DFT results

crystal, symmetry, case, experimental value, functional, remark, result
tetragonal MoNTi, "I41md, No. 109", -, -, optB88-vdW, doubtful: it includes the strain energy of another functional's geometry, E_form -0.95 eV per atom
ThAu, Cmcm, "neutral H interstitial, under +1.5% of biaxial strain in the (001) plane, 24-atom cell, Au-rich", -, GGA-PBEsol, -, formation energy E_f -0.92 eV
C15 Fe2Hf, -, "Zr-for-Hf substitution, 25% Zr doping", -, GGA-PBE, -, density of electronic states g(E) within roughly 0.4 eV on either side of the Fermi level 0.825 states/eV per atom; spin polarization near the Fermi level -11.07 %; net spin magnetisation per cell 12.64 Bohr magnetons; maximum site-projected spin moment 1.869 Bohr magnetons
rhombohedral KPt2Se3, "R-3m, No. 166", "Au-for-Pt substitution (6-fold site), 1 of 8 replaced", -, r2SCAN+rVV10, doubtful, net spin magnetisation per cell 1 Bohr magnetons; maximum site-projected spin moment 0.193 Bohr magnetons
rhombohedral ordered Sn0.8Ge0.2Se0.2Te0.8(11-20) surface, "R3m, No. 160", film thickness 4.4 Å, -, PET-OMAD-S (machine-learned potential), -, surface formation energy 0.25 J m-2
GeSi15, P3m1, "Mg substituting for Si (site 1 of 15), 1 in 45", -, PET-OMat-S (machine-learned potential), -, substitution energy E_sub 2.06 eV
cubic CsO3Sb, "Pm-3m, No. 221", "Sn-for-Sb substitution, 12.5% Sn doping", -, LDA, -, theoretical electronic gap between occupied and empty levels 0.000 eV
orthorhombic nickel monosilicide, "Pmmn, No. 59", -, NiSi (Pnma): formation enthalpy = -86.3 kJ/mol, GGA-PBE, -, E_form -0.44 eV per atom
orthorhombic O8PbSn3(010) surface, "Cmmm, No. 65", film thickness 6.9 Å, -, PBE+D3(BJ), doubtful: it includes the strain energy of another functional's geometry, surface formation energy 1.02 J m-2
cadmium telluride, -, "Li-for-Cd substitution, 1 of 16 replaced", -, rev-vdW-DF2, doubtful: it includes the strain energy of another functional's geometry, substitution energy E_sub -0.28 eV
RbAu, Pm-3m, -, -, RPBE+D3, -, theoretical largest gap near EF 0.358 eV; theoretical electronic gap between occupied and empty levels 0.358 eV
SiGe, R-3m, "neutral Ge vacancy, 52-atom cell", -, HSE06, -, net spin magnetisation per cell 0.002 Bohr magnetons; maximum site-projected spin moment 0.000 Bohr magnetons